crystal, symmetry, case, method, remark, result, expt.
cubic AlLaO3, -, -, PBE+D4, doubtful, harmonic average of the effective mass of holes over crystal directions 0.910 mₑ, -
Ru2P, Fm-3m, -, DFT-r2SCAN, -, volume 14.0 A^3/atom, Ru2P (Pnma): volume = 13.09 Å³/atom (diffraction)
monoclinic CdMnS2, "Cm, No. 8", -, DFT-PBEsol, -, enthalpy of formation -0.53 eV atom⁻¹, -
tetragonal Fe5Ni2Pt3, "P4/mmm, No. 123", -, DFT-PBEsol, -, volume 12.4 A^3/atom, -
rhombohedral Co12Nd2Os5, "R-3m, No. 166", -, DFT-PBE, -, volume 14.1 A^3/atom, -
trigonal S3Se4Sn4Te, "P3m1, No. 156", -3% [0001] uniaxial strain, rev-vdW-DF2, -, volume 25.1 A^3/atom, -
Li, Fm-3m, -, DFT-PBEsol, -, volume 20.2 A^3/atom, volume = 21.35 Å³/atom (diffraction)
Al4Se3S, P3m1, on the lattice of Ga4Se3S, DFT (LDA), -, harmonic average of the effective mass of holes over crystal directions 0.418 mₑ, -
RbLaS2, R-3m, -2.4% biaxial strain in the (10-10) plane, PET-OMAD-S (machine-learned potential), -, volume 29.0 A^3/atom, "unstrained RbLaS2 (R-3m): volume = 30.54 Å³/atom (293 K, diffraction)"
rhombohedral KS2Sb, "R-3m, No. 166", -, DFT-PBE, -, calculated min. direct gap 1.407 eV, "KS2Sb (C2/c): band gap = 1.67 eV (polycrystal, 300 K, database entry flagged as not calculated)"
tetragonal Co3Pt2W5, "P4/mmm, No. 123", -, rSCAN, -, density of states within about 0.2 eV of the Fermi energy 0.599 states/eV per atom, -
PrNi6Zn6, Immm, -, DFT-PBE, -, volume 13.9 A^3/atom, -
cubic AsHf, "Fm-3m, No. 225", -, DFT-r2SCAN, -, c44 39.21 GPa; isotropic Poisson ratio (VRH) 0.285; longitudinal sound speed in the polycrystalline material 4.620 km s⁻¹; polycrystalline shear wave velocity 2.535 km s⁻¹; θD^el 312.1 K, -
beta-tridymite O2Si, -, -, HSE06@PBE, -, calculated bandgap 7.21 eV, "O2Si (quartz, P3121): band gap = 9.0 eV (approximate)"
monoclinic AlO4Ta, "C2/m, No. 12", -2% isotropic strain within the (001) plane, HSE06@PBE, -, calculated min. direct gap 6.373 eV, -
orthorhombic Co3NiSi8, "Cmmm, No. 65", -1% [100] uniaxial strain, PET-OMat-S (machine-learned potential), -, strain energy 0.694 meV per atom; tension-positive uniaxial stress -1.731 GPa, -
monoclinic CNTi2V2, "C2/m, No. 12", -0.5% isotropic strain within the (001) plane, PET-OMAD-S (machine-learned potential), -, strain energy 1.015 meV per atom; average of the two in-plane principal stresses (tension taken as positive) -2.724 GPa, -
Sn3N4, P31c, -, PBE+D3, -, calculated bandgap 0.34 eV, "Sn3N4 (Fd-3m): band gap = 1.6 eV (powder, soft X-ray absorption and emission spectroscopy)"
tetragonal BaCaO4Ti, "I4mm, No. 107", +1.6% isotropic strain within the (100) plane, DFT-PBEsol, -, volume 14.2 A^3/atom, -
hexagonal MoSe2Te2W, "P-6m2, No. 187", -0.75% isotropic strain within the (0001) plane, PBE+D3(BJ), doubtful, static relative permittivity 17.5, -
rhombohedral MnO, "R-3m, No. 166", -, SCAN, -, calculated bandgap 1.58 eV, MnO (Fm-3m): band gap = 3.7 eV
tetragonal AlCaLaO4, "I4mm, No. 107", -, DFT-PBE, -, harmonic average of the effective mass of holes over crystal directions 1.401 mₑ, -
rhombohedral AsBPTl, "R3m, No. 160", at the lattice parameters of InBPAs, DFT-PBEsol, -, minimum optical phonon frequency ω_min at the Γ point (imaginary modes negative) 38.34 cm-1, -
trigonal Se3TeWZr, "P3m1, No. 156", -, PBE+D3(BJ), -, mass per unit volume 7.817 g/cc; mean nearest-neighbour distance 2.648 angstrom; lattice parameter along the a axis 3.434 angstrom; unit-cell parameter c 13.30 angstrom; mean distance d_avg of the 6 nearest atoms from the Zr site 2.781 angstrom, -